Calculated properties

Within r2SCAN, NbWCr2 (space group P4/mmm) is found to have a lattice constant a of 4.310 Å and a lattice constant c of 3.043 Å.
Ta3Ti3In2 (space group I4mm) was studied in HISS, where its volume equals 18.2 Å³/atom.
ZnCdSn2O6 (space group R32) was studied in r2SCAN (remark: doubtful: the cell and its end members may not have kept one structure), where its energy of mixing from CdSnO3 and ZnSnO3 in the R-3c structure equals 23.48 meV/atom.
Zr6IrSn2 (space group P-62m) was studied in r²SCAN+SOC, where its density of states within about 0.4 eV of the Fermi level equals 0.920 states/eV per atom.
Within SevenNet-0 (machine-learned potential), Au3Ag5 (space group I-4m2) is found to have a volume of 18.1 Å³/atom.
Within HSE06, Lu2VBiO8 (space group I-4) is found to have a density of 8.409 g/cm³, a mean distance to the nearest neighbour of 1.921 Å, a lattice constant a of 5.139 Å, a lattice constant c of 11.04 Å, a mean distance from V to its 4 nearest neighbours of 1.722 Å and a mean distance from Bi to its 4 nearest neighbours of 1.989 Å.
The (100) surface of WCo2Pt (space group I-4m2) (5.5 Å film) was studied in PBEsol, where its surface energy equals 3.32 J/m2.
Cd_Ca in BaCaFe2O6 (space group P4/mmm) (1 in 4) was studied in r2SCAN, where its lattice constant a equals 3.860 Å, its lattice constant c equals 7.640 Å, its mean distance from the doped site to its 12 nearest neighbours equals 2.682 Å and its change in volume per atom equals -0.115 %.
FeCo2Pd2 (space group Cm) was studied in PBEsol, where its computed band gap equals 0.00 eV.
Within r2SCAN, the (11-20) surface of CrZrCN (space group R3m) (7.9 Å film) (remark: not the ground state; doubtful) is found to have a work function of 3.12 eV.
Nb_Cr in CrMnAl (space group I4mm) (1 in 9) was studied in HSE06, where its density of states within about 0.4 eV of the Fermi level equals 0.406 states/eV per atom.
When bulk PbO (P4/nmm) is measured, the smallest direct gap is 2.84 eV (300 K, optical absorption). Within HSE06, a sheet of PbO (space group Pnma) (4 layers) is found to have a computed smallest direct gap of 2.862 eV.
Within PBEsol, Cu_Pd in K2PdF6 (space group P-3m1) (1 in 6) is found to have a net spin moment of the cell of 1.018 μB and a largest spin moment on one atom of 0.609 μB.
Within PET-OMat-S (machine-learned potential), the Ag3ZnIn8(111) surface (space group Pm-3m) (11.3 Å film) is found to have a surface energy of 0.42 J/m2.
Within PBEsol, the (11-20) surface of Y3PSe2 (space group P-3m1) (8.0 Å film) is found to have a density of states within about 0.2 eV of the Fermi level of 0.526 states/eV per atom.
TiRhPtCu (space group P-1) was studied in PBEsol+DMFT, where its computed band gap equals 0.00 eV.
Within r2SCAN, SrAuAg (space group Pnma) is found to have a density of states within about 0.4 eV of the Fermi level of 0.321 states/eV per atom.
La8AgSn2 (space group C2/m) was studied in PBEsol, where its lowest optical phonon at the zone centre (negative if imaginary) equals 27.16 cm⁻¹.
PdNiZnIn (space group F-43m) was studied in LDA (remark: doubtful: it includes the strain energy of another functional's geometry), where its energy of formation equals -0.30 eV/atom.
Al_Ga (site 4 of 5) in InGa5PAs5 (space group Pm) (1 in 10) was studied in r²SCAN+D3(BJ), where its substitution energy equals -0.32 eV.
Within PET-MAD-S 1.6 (machine-learned potential), the Hf2TaNbGe2(100) surface (space group Immm) (5.7 Å film) is found to have a surface energy of 2.43 J/m2.
Neutral v_Ba in BaO6Br2 (space group C2/c) (36-atom cell) was studied in r2SCAN, where its mean outward shift of the defect site's first shell of neighbours equals 0.109 Å and its largest shift of a host atom equals 0.353 Å.
the Y3AgCu2(110) surface (space group P4/mmm) (9.8 Å film) was studied in PBEsol, where its surface energy equals 1.16 J/m2.
Sr6TeS4Se (space group C2/m) was studied in HSE12s, where its computed band gap equals 2.94 eV.